First-principles data

Q: What does r²SCAN give for the magnesium aluminum oxide Mg7Al22O40 [C2]?
A: The net moment is 0.00 μB per atom.

Task: estimate the r²SCAN result for MnCo2Ir5 [Amm2].
Answer: largest atomic moment 3.30 μB, magnetisation 0.00 T, size of the spin polarisation at Fermi level 0.00 % and lead of parallel spins over the best other order -60 meV per magnetic atom

Q: What does r²SCAN give for the (311) surface of LiCu3TiS4 [P-43m]?
A: The surface energy is 0.66 J/m².

Task: estimate the r²SCAN result for the (110) facet of beryllium sulfide Be27S26 [F-43m].
Answer: adsorption energy of whole H2 in r2SCAN -0.06 eV

Q: What does HSE06 give for ReSeS [F-43m]?
A: The calculated least direct gap is 1.67 eV.
When ReSeS (alloy, P-1) is measured, the optical gap is 1.39 eV (exciton peak in optical absorption).

Task: estimate the r²SCAN result for LiAgHgGeS4 [Pc].
Answer: volume 22.3 Å³ per atom

Q: What does HSE06 give for BaTi4O9 [Pmmn]?
A: The calculated band gap is 4.44 eV.
In experiments on it, the band gap is 3.7 eV.

Task: estimate the r²SCAN result for SrZr3N4 [R-3m].
Answer: calculated band gap 0.00 eV